r2SCAN predicts that Zr₂Ag (I4/mmm) has a formation energy of -0.10 eV/atom.
r2SCAN+rVV10 gives K₂TcBr₆ (P2₁/c) a formation energy of -1.27 eV/atom.
r2SCAN predicts that AgMn2FeSe4 (I-4) has a formation energy of -0.62 eV/atom.
r2SCAN gives LuYRh₄B₄ (F222) a formation energy of -0.73 eV/atom.
r2SCAN+U gives Ni2O3 (R-3c) a formation energy of -0.94 eV/atom. In the lab, Ni2O3 (phase not stated) shows a formation enthalpy of -489.5 kJ/mol.
r2SCAN predicts that BaZnAs (I4̄m2) has a formation energy of -0.82 eV/atom.
r2SCAN predicts that GdFeNi₅Si₄ (Amm2) has a formation energy of -0.60 eV/atom.
r2SCAN+rVV10 predicts that Rb2CdSi4S10 (I-4) has a formation energy of -0.98 eV/atom.
HSEsol gives Rb2Zn3TeS3 (P21/c) a formation energy of -1.02 eV/atom.
r2SCAN+U gives MgNiF₆ (R3̄) a formation energy of -2.41 eV/atom.
r2SCAN predicts that NaWN₂ (I4̄2d) (no spin) has a formation energy of -0.50 eV/atom.
r2SCAN gives CeSc₃Al₄ (R3̄m) a formation energy of -0.41 eV/atom.
r2SCAN predicts that Li₄AlSbO₆ (C2) has a formation energy of -2.35 eV/atom.
r2SCAN gives ZrTi₄N₅ (I4/m) a formation energy of -1.90 eV/atom.
PBE predicts that LaHSe (Pnma) has a formation energy of -1.45 eV/atom.
r2SCAN+rVV10 gives Zn₂AlSbTe₂ (Imm2) a formation energy of -0.42 eV/atom.
r2SCAN predicts that WMo2Co3P3 (Amm2) has a formation energy of -0.49 eV/atom.
r2SCAN predicts that MgCo2Ni2Ga3 (P4/mmm) has a formation energy of -0.23 eV/atom.
r2SCAN gives KBaBi (F4̄3m) a formation energy of -0.89 eV/atom.
r2SCAN+rVV10 gives CoMnSe₂ (R3m) a formation energy of -0.57 eV/atom.
r2SCAN predicts that Rb₄NiO₂I₃ (P1̄) has a formation energy of -1.50 eV/atom.
PBE+U gives Ba₂NiO₃ (Cmcm) a formation energy of -2.22 eV/atom.
r2SCAN predicts that ThAl (Pnma) has a formation energy of -0.36 eV/atom.
r2SCAN+U gives CaYV₂O₆ (P1) a formation energy of -3.09 eV/atom.
r2SCAN gives Li4IrO5 (I4/m) a formation energy of -1.64 eV/atom.
r2SCAN predicts that La₃O₄ (P3̄m1) has a formation energy of -3.48 eV/atom.
r2SCAN predicts that ScNiAs (P6₃/mmc) (no spin) has a formation energy of -1.06 eV/atom.
HSEsol predicts that Na₃Tm₅Ag₂Te₁₀ (P3̄m1) has a formation energy of -1.32 eV/atom.
r2SCAN+U gives FeTaCl2F6 (P4/m) a formation energy of -2.64 eV/atom.
r2SCAN+U+rVV10 predicts that CrMoCl₆ (Fdd2) has a formation energy of -1.36 eV/atom.
r2SCAN predicts that KNi₄Al₂As₂ (I4/mmm) has a formation energy of -0.49 eV/atom.
r2SCAN gives USb2 (P4/nmm) a formation energy of -0.55 eV/atom. Measurements on it find a formation enthalpy of -176 kJ/mol (at 298 K, from a table of recommended values).